* Cs-Au compound CsAu (space group Pm3̄m, cubic), (110) plane strained biaxially by -2.4%: RPBE+D3 harmonic mean of the directional hole effective masses 0.286 m0, strain energy 2.462 meV/atom, average in-plane stress (tensile positive) -0.351 GPa
* AuCu3-type LaPd₃: PBEsol ω_max(Γ) of the simulation cell 161.5 cm^-1, Poisson's ratio (Voigt–Reuss–Hill average) 0.321, longitudinal sound velocity vl (polycrystalline) 4.376 km s⁻¹, isotropic aggregate VS 2.249 km s⁻¹, Debye temperature from elastic constants 286.5 K
* Ti2AlC MAX phase (space group P63/mmc), -1.5% biaxial strain in the (0001) plane: PBEsol calculated energy band gap 0.0 eV [experiment: unstrained Ti2AlC (MAX phase, P63/mmc): band gap = 0 eV (a metal, no gap)]
* wurtzite BeO, (0001) plane strained biaxially by -0.5%: PBEsol volume 7 A^3/atom [experiment: unstrained BeO (P63mc): volume = 6.90 Å³/atom (diffraction)]
* tetragonal GeO₂, (001) plane strained biaxially by -2.4%: PBEsol (remark: without LO-TO splitting) highest phonon wavenumber at q = 0 (without LO–TO splitting) 863 cm^-1 [experiment: unstrained GeO2 (rutile-type, P42/mnm): highest zone-centre phonon = 873 cm⁻¹ (300 K, micro-Raman spectroscopy)]
* A15 V3Sn (space group Pm-3n): LDA electronic density of states near the Fermi level (within about 0.2 eV) 1.534 states/eV per atom
* Pd-Au-Ag-Sn compound Pd₂AuAgSn (space group P3m1, trigonal): PBE electronic density of states near the Fermi level (within about 0.2 eV) 0.402 states/eV per atom
* stannite Cu₂ZnGeS₄: PET-OMAD-S (machine-learned potential) (remark: without LO-TO splitting) highest phonon wavenumber at q = 0 (without LO–TO splitting) 363 cm^-1